Calculated properties

* NiCrLi2O4 (Imma): PBE+U highest spin magnetic moment among all atomic sites 2.650 Bohr magnetons
* NaLiFe2F6 (Amm2), -1% uniaxial strain along [001]: PBEsol highest spin magnetic moment among all atomic sites 3.418 Bohr magnetons, energy relative to the unstrained structure 0.249 meV atom⁻¹, uniaxial stress σ (positive in tension) -0.772 GPa
* Sn4Co4GdGe2 (Fmm2): PBE+U highest spin magnetic moment among all atomic sites 6.920 Bohr magnetons
* Sr2GdTaO6 (strontium gadolinium tantalate) (P21/c): PBE+U highest spin magnetic moment among all atomic sites 6.840 Bohr magnetons
* Gd2SiWO8 (I-4): SCAN highest spin magnetic moment among all atomic sites 6.831 Bohr magnetons
* Co3O4 (tricobalt tetroxide) (Fd-3m), at 4.5 GPa: PBE highest spin magnetic moment among all atomic sites 2.262 Bohr magnetons; vs measured: Co3O4 (Fd-3m): ordered moment 3.26 μB (for Co²⁺ on the tetrahedral site, at 4.2 K, by neutron diffraction)
* VPd2O4 (P42/mbc): r2SCAN highest spin magnetic moment among all atomic sites 1.430 Bohr magnetons
* H12CuGeN2O6 (P-1): PBEsol+D3 highest spin magnetic moment among all atomic sites 0.594 Bohr magnetons
* TaNb2VSe8 (Cmmm): HSE06 highest spin magnetic moment among all atomic sites 2.110 Bohr magnetons
* La2Co2O3Se2 (I4/mmm), spins alternating (101) planes: HSE06 highest spin magnetic moment among all atomic sites 2.542 Bohr magnetons; vs measured: La2Co2O3Se2 (I4/mmm): ordered moment 3.5 μB (for Co, at 10 K, by neutron diffraction, on a powder)
* AlMn4SrO7 (Cmc21): PBE+U highest spin magnetic moment among all atomic sites 4.570 Bohr magnetons
* Mg4FeAlO7 (P63/mmc): PBE+U highest spin magnetic moment among all atomic sites 4.330 Bohr magnetons
* Nb2FeAlBa4O12 (Amm2), +3% uniaxial strain along [010]: r2SCAN highest spin magnetic moment among all atomic sites 4.080 Bohr magnetons
* LuFe2O4 (C2/m), +2% biaxial strain in the (001) plane: PW91 highest spin magnetic moment among all atomic sites 3.648 Bohr magnetons
* FeCu5O4 (Aea2): r2SCAN highest spin magnetic moment among all atomic sites 3.880 Bohr magnetons
* AlCu2V6Ca3 (C2/m): PBE highest spin magnetic moment among all atomic sites 1.330 Bohr magnetons
* Co2Ba4Sb2O9 (Fmmm): PBE+U highest spin magnetic moment among all atomic sites 2.260 Bohr magnetons
* MnTl2GeTe4 (I-42m): PBEsol highest spin magnetic moment among all atomic sites 4.057 Bohr magnetons
* Cd8Ag3Gd2 (I-42m): PBE+U highest spin magnetic moment among all atomic sites 6.990 Bohr magnetons
* FeNbB (P-62m): vdW-DF-cx (remark: doubtful) highest spin magnetic moment among all atomic sites 0.088 Bohr magnetons
* Bi2MnP2I2 (R-3m), -1.5% biaxial strain in the (0001) plane, other dimensions held: rev-vdW-DF2 highest spin magnetic moment among all atomic sites 4.018 Bohr magnetons, energy relative to the unstrained structure 4.019 meV atom⁻¹, direction-averaged in-plane stress σ_ip (positive for tension) -1.482 GPa
* Li2MnF6 (lithium hexafluoromanganate(IV)) (P-31c), spins ferromagnetic: PBE+U highest spin magnetic moment among all atomic sites 2.958 Bohr magnetons
* CrAsS4, 2D slab, +1.5% biaxial strain in its plane: r2SCAN (remark: not the ground state) highest spin magnetic moment among all atomic sites 2.997 Bohr magnetons, energy relative to the unstrained structure 3.336 meV atom⁻¹, average in-plane stress (tensile positive) 1.069 N/m
* Sn2Pb3Rh3Cr (Fmmm): PBE highest spin magnetic moment among all atomic sites 3.120 Bohr magnetons
* MnTiFe4O8 (Imm2): PBE+U highest spin magnetic moment among all atomic sites 4.470 Bohr magnetons
* Ni3Zn2O5 (R-3m), spins ferromagnetic: PBEsol+U highest spin magnetic moment among all atomic sites 1.769 Bohr magnetons
* wurtzite-stannite MnCu2GeS4, +3% shear strain between [001] and [100]: PBE highest spin magnetic moment among all atomic sites 4.151 Bohr magnetons, energy relative to the unstrained structure 1.261 meV atom⁻¹, shear stress 0.691 GPa; vs measured: unstrained MnCu2GeS4 (Pmn21): ordered moment 4.3 μB (for Mn, neutron diffraction)
* AlCo2O4 (Imma): PBE+U highest spin magnetic moment among all atomic sites 2.680 Bohr magnetons
* AgMn3Cr4O12 (Im-3): r2SCAN highest spin magnetic moment among all atomic sites 3.810 Bohr magnetons
* FeZr2Se2S2 (Cm), -1% biaxial strain in the (001) plane: LDA highest spin magnetic moment among all atomic sites 2.383 Bohr magnetons
* Tl2MnSiO5 (P4/nmm): r2SCAN highest spin magnetic moment among all atomic sites 4.530 Bohr magnetons
* MnNiTi2O6 (R3): vdW-DF2 (remark: not the ground state) highest spin magnetic moment among all atomic sites 4.232 Bohr magnetons